Calculated properties

P2TeO7 [P21/c] by r2SCAN+rVV10 → heat of formation -1.93 eV per atom [experimental value: P2TeO7 (phase not stated): formation enthalpy -1925.9 kJ/mol (298 K)]
AgS [Cmcm] by DFT (PBE) → heat of formation -0.02 eV per atom
Li2Y2S3 [R-3m] by DFT (PBEsol) → heat of formation -1.79 eV per atom
Sn2TeSe [R3m] by r2SCAN+rVV10 → heat of formation -0.34 eV per atom
CsBi2CuS4 [Cmc21] by r2SCAN+rVV10 → heat of formation -0.67 eV per atom
Tl2TeO3 [P-3m1] by r2SCAN meta-GGA → heat of formation -0.94 eV per atom
CaRuH3 [Pm-3m] by r2SCAN meta-GGA → heat of formation -0.50 eV per atom
ReSeS [P-1] by r2SCAN+rVV10 → heat of formation -0.57 eV per atom
LiNiIrH7 [R3m] by DFT (PBEsol) → heat of formation -0.10 eV per atom
Ti2TaAu [Fm-3m] by r2SCAN meta-GGA → heat of formation -0.13 eV per atom
hexagonal elpasolite Cs2NaAlF6 [R-3m] by r2SCAN meta-GGA → heat of formation -3.44 eV per atom
KAgZnS2 [I-4m2] by r2SCAN meta-GGA → heat of formation -0.78 eV per atom
YBiNb2O8 [C2] by r2SCAN meta-GGA → heat of formation -2.87 eV per atom
Mg2Pt [I4/mcm] by r2SCAN+rVV10 → heat of formation -0.70 eV per atom [experimental value: formation enthalpy -196 kJ/mol (at 298 K, by solution calorimetry)]
GaOF [Pmn21] by r2SCAN meta-GGA → heat of formation -2.41 eV per atom
Nb2O5 [P1] by r2SCAN meta-GGA → heat of formation -2.85 eV per atom [experimental value: Nb2O5 (monoclinic): formation enthalpy -1897 kJ/mol, or -2.809 eV/atom (298 K)]
ZrSiTe [P4/nmm] by optB86b-vdW → heat of formation -0.84 eV per atom
Li2PbSiO4 [Pmn21] by r2SCAN meta-GGA → heat of formation -2.34 eV per atom
Rb3Hg3Cl5 [P2/m] by r2SCAN+rVV10 → heat of formation -1.38 eV per atom
PdAs [Fm-3m] by r2SCAN meta-GGA → heat of formation -0.11 eV per atom
Al3B4N [P3m1] by r2SCAN meta-GGA → heat of formation -0.32 eV per atom
Mg2AuGa3 [Cmcm] by r2SCAN meta-GGA → heat of formation -0.19 eV per atom
(NH4)2CuBr3 [Pnma] by r2SCAN+rVV10 → heat of formation -0.54 eV per atom
Na6H(CN2)2F [P-3m1] by HSE06 hybrid DFT → heat of formation -0.70 eV per atom
K2(NO2)Cl [Pmc21] by HSE06+D3 → heat of formation -1.37 eV per atom
Rb2Ni3Se4 [Fmmm] by r2SCAN meta-GGA → heat of formation -0.76 eV per atom
LaZn3P3 [P63/mmc] by r2SCAN meta-GGA → heat of formation -0.75 eV per atom
Rh3Pb [Pm-3m] by r2SCAN meta-GGA → heat of formation 0.06 eV per atom
PbGeBr2Cl2 [P21] by rev-vdW-DF2 → heat of formation -0.94 eV per atom
PdAsSe [C2/c] by r2SCAN+rVV10 → heat of formation -0.34 eV per atom
NaTh2Se6 [Pmm2] by r2SCAN+rVV10 → heat of formation -1.62 eV per atom
Cs2CrCl6 [I4/mmm] by r2SCAN meta-GGA → heat of formation -1.75 eV per atom